Simulation summary

According to GW (G₀W₀@PBE), carbon dioxide (CO2) (P6_222, #180) has a calculated electronic band gap of 9.3 eV.
At the PBEsol level, Ag2Cu3NiSn2 (Amm2, #38) shows a calculated electronic band gap of 0.0 eV.
According to HSE06, B2NP (Cm, #8) (ε_[001] = +1.2%, uniaxial) has a calculated electronic band gap of 0.0 eV.
According to optB88-vdW, TaW2MoN4 (P-3m1, #164) (-0.8% biaxial strain parallel to (0001)) has a calculated electronic band gap of 0.0 eV.
At the PBE level, In2PAs (P-4m2, #115) (shear strain of +2.4% between the [110] and [001] directions) (remark: doubtful: the gap is so narrow that the bands may be crossed or inverted) shows a calculated electronic band gap of 0.1 eV.
At the r2SCAN level, Nb3WO8 (Cmmm, #65) (pressurized to 3 GPa) shows a calculated electronic band gap of 0.0 eV.
At the PBE+U level, perovskite potassium nickel trifluoride (Pm-3m, #221) shows a calculated electronic band gap of 5.2 eV. When it is measured, the band gap is 6.2 eV (cubic perovskite, approximate value).
At the PBEsol+U level, CaTi2O4 (Cmcm) (-1.6% uniaxial strain along [010]) shows a calculated electronic band gap of 0.0 eV.
At the PBE0 level, Cd5Se2Te3 (I-4m2, #119) shows a calculated electronic band gap of 1.8 eV. Experimentally, CdSe0.4Te0.6 (alloy) has a band gap of 1.32 eV (minimum of gap versus composition).
At the LDA (VWN) level, MoWS4 (P-6m2, #187) (-1% biaxial strain parallel to (0001)) shows a calculated electronic band gap of 0.8 eV. In experiments on unstrained MoWS4 (alloy, P63/mmc), the band gap is 1.4 eV (photoluminescence at ambient conditions).
At the PBEsol level, HfNi4Sn (F-43m) shows a calculated electronic band gap of 0.0 eV.
According to revPBE, tetragonal potassium hexachlorostannate (P4/mnc, #128) has a calculated electronic band gap of 2.7 eV.
According to AM05, a free-standing 2D crystal of Hg2CrO4 (constrained to the Hg2MoO4 lattice) (remark: doubtful) has a calculated electronic band gap of 1.4 eV.
According to HSEsol, B1 cadmium sulfide has a calculated electronic band gap of 1.1 eV. As measured, CdS (wurtzite, P63mc) has a band gap of 2.5 eV (bulk).
According to PBEsol, Au10SnBi (C2, #5) (ε_[100] = -0.8%, uniaxial) has a calculated electronic band gap of 0.0 eV.
At the PBEsol level, Sc4InN5 (C2/m, #12) (ε_[001] = +1.6%, uniaxial) shows a calculated electronic band gap of 0.6 eV.
According to optB86b-vdW, Ba2PbGeF12 (C2/m, #12) has a calculated electronic band gap of 3.4 eV.
At the PBEsol level, SnWO5 (I4mm, #107) (pressurized to 1.5 GPa) shows a calculated electronic band gap of 2.2 eV.
At the HSE06@PBE level, Mo4SeTe7 (P3m1, #156) (+1% biaxial strain parallel to (0001)) shows a calculated electronic band gap of 0.8 eV.
According to r2SCANh, a free-standing 2D crystal of Hf2Se3S3 has a calculated electronic band gap of 1.1 eV.
According to revPBE, Cd2ZnS2Se (Imm2, #44) has a calculated electronic band gap of 1.3 eV.
According to PBE, Ti2VCo3 (P3m1, #156) (pressurized to 6 GPa) has a calculated electronic band gap of 0.0 eV.
At the PBEsol level, PbSi2C3 (P6_3mc, #186) shows a calculated electronic band gap of 0.4 eV.
According to HSE06@PBE, Li2TaNbO6 (R3) has a calculated electronic band gap of 5.5 eV.
At the PBEsol level, TiHf3O8 (Cmmm, #65) shows a calculated electronic band gap of 2.6 eV.
At the PBE level, InScSi2O7 (C2, #5) shows a calculated electronic band gap of 3.6 eV.
At the r2SCAN level, D022 titanium trialuminide (uniaxial strain ∥ [110]: -2.4%, transverse dimensions constant) shows a calculated electronic band gap of 0.0 eV. Experiment gives unstrained TiAl3 (phase not stated) a band gap of 0 eV (metallic, no gap).
According to SCAN, Ba2TiSnO6 (P4/mmm) (+0.8% biaxial strain in the (001) plane) has a calculated electronic band gap of 2.8 eV.
According to HSE06@PBE, Na2PtO3 (Fddd, #70) (-3% biaxial strain parallel to (001)) has a calculated electronic band gap of 3.1 eV.
At the HSE06@PBE level, Pb2Cd2S3Se (P3m1, #156) shows a calculated electronic band gap of 1.9 eV.
According to r2SCAN, HfZrTi2NbN5 (Imm2) (+2% uniaxial strain along [010]) has a calculated electronic band gap of 0.0 eV.
At the HSE06@PBE level, InGa3P3As (Cm) (-3% biaxial strain in the (001) plane, other dimensions held) shows a calculated electronic band gap of 1.8 eV.